Calculated properties

Ga2Al4AsBi5 (P3m1) by LDA → formation energy 0.01 eV per atom
MgTiCuGa (Pmmm) by rMS-RPBEl → formation energy -0.22 eV per atom
Mn3Co4Al (Cmmm), +1.5% biaxial strain in the (001) plane by PBEsol → density of states within about 0.2 eV of the Fermi level 0.634 states/eV per atom, spin polarisation near the Fermi level 86.50 %, largest spin moment on one atom 2.706 μB, energy relative to the unstrained cell 4.816 meV/atom, mean in-plane stress, positive in tension 4.564 GPa
BaBiF6 (R-3m) by r2SCAN → lattice constant a 7.649 Å, lattice constant c 7.692 Å, density 5.883 g/cm³, mean distance to the nearest neighbour 2.224 Å, shortest distance from Ba to its first shell of neighbours 2.795 Å, longest distance from Ba to its first shell of neighbours 2.938 Å
ordered Hf0.25Zr0.75CoPtIn (P-43m) by mBEEF → density of states within about 0.4 eV of the Fermi level 0.248 states/eV per atom, spin polarisation near the Fermi level 49.79 %, largest spin moment on one atom 1.789 μB
AuCu6Pd2Pt3 (I4mm), +3% isotropic strain within the (100) plane by PET-OMat-S (machine-learned potential) → energy relative to the unstrained cell 12.37 meV/atom, mean in-plane stress, positive in tension 4.341 GPa
Zn2LaAuTe4 (P2/m) by HSE06 (remark: doubtful) → calculated smallest direct gap 0.348 eV
ordered Si2.5Ge0.5C2 (Imm2), uniaxially strained by -1% along [100] by r2SCAN → lattice constant a 3.127 Å, lattice constant b 16.47 Å, lattice constant c 4.600 Å, density 3.660 g/cm³, mean distance to the nearest neighbour 1.941 Å, shortest distance from C to its first shell of neighbours 1.889 Å
titanite-type CaGe2O5 (C2/c), pressure: 4 GPa by r2SCAN → onset of strong absorption (10 per μm) 5.238 eV, reflectance at 589 nm 9.665 %, refractive index at 589 nm 1.902, extinction coefficient at 589 nm 0.000, refractive index at 193 nm 2.193, extinction coefficient at 193 nm 0.359
CaTiAs2O8 (P-3) by HSE06 → calculated band gap 3.81 eV
CrIr6Ru2 (C2/m), +1.6% isotropic strain within the (001) plane by HSEsol → density of states within about 0.2 eV of the Fermi level 0.682 states/eV per atom
HfPtSSe3 (Pm) by HSE06+D3 → volume 22.5 Å³ per atom
AgTa4 (I4/m) by r2SCAN → density 15.35 g/cm³, mean distance to the nearest neighbour 2.819 Å, lattice constant a 7.245 Å, lattice constant c 3.427 Å, mean distance from the Ta site to its 14 nearest neighbours 3.046 Å
ClISn (Pnma) by HSE06 → calculated band gap 3.12 eV
D022 VPt3 (I4/mmm) by r2SCAN → density of states within about 0.2 eV of the Fermi level 0.765 states/eV per atom, mean Fermi velocity 3.948 10⁵ m/s, spin polarisation near the Fermi level 43.03 %, largest spin moment on one atom 1.295 μB [expt.: VPt3 (phase not stated): ordered moment 1 μB (for V, 1.7 K, atomically ordered)]
RuNiAl2 (P4/mmm), +3% biaxial strain in the (100) plane by HSE06 → density of states within about 0.2 eV of the Fermi level 0.147 states/eV per atom
CuIn3Sb3 (Fmm2) by PBEsol → volume 23.6 Å³ per atom
monoclinic bismuth(III) oxide, uniaxially strained by -1% along [100] by GW (G₀W₀@HSE06) → calculated band gap 3.53 eV [expt.: unstrained Bi2O3 (P21/c): band gap 2.9 eV]
zircon gadolinium vanadate, uniaxially strained by -1.6% along [001] by MVS → largest spin moment on one atom 6.744 μB
BaLuTe2F (P4/mmm) by LDA → bulk modulus 58 GPa
rutile vanadium dioxide (P4_2/mnm), uniaxially strained by -0.75% along [110] by PBEsol → volume 9.6 Å³ per atom [expt.: unstrained VO2 (P42/mnm): volume 9.77 Å³/atom (diffraction)]
CaInNO (Pca2_1) by HSE06 → calculated smallest direct gap 2.053 eV
Mg2S5Se2Sn5 (R3m), (10-10) plane strained biaxially by -2.4%, remaining dimensions unchanged by HSE06 → density of states within about 0.4 eV of the Fermi level 0.042 states/eV per atom
Ba2ScAgO4 (P4/mmm) by LMBJ (remark: doubtful) → mean electron effective mass 1.79 electron masses
BaCuO6Se (P312) by MACE-MPA-0 (machine-learned potential) → volume 14.4 Å³ per atom
Au2GaTi (P4/mmm) by PBEsol → volume 16.5 Å³ per atom
NiRhSi2Sr2 (P-4m2) by HSE06 (remark: doubtful: it includes the strain energy of another functional's geometry) → formation energy -0.66 eV per atom
In2Al4As3P3 (P3m1) by PET-OMAD-S+D3(BJ) (machine-learned potential) → bulk modulus 74 GPa
AlCu4Sc5 (P4/mmm) by r²SCAN+SOC → density of states within about 0.2 eV of the Fermi level 0.650 states/eV per atom
delafossite copper indium oxide (R-3m) by HISS → calculated smallest direct gap 3.693 eV, hole mass (harmonic mean over directions) 2.282 m_e
Fe6Ni2PdPt (P4mm), -3% isotropic strain within the (001) plane by HISS → calculated band gap 0.00 eV
AgCdSbSe2 (P2_1/m) by HSE06 (remark: doubtful: it includes the strain energy of another functional's geometry) → formation energy -0.15 eV per atom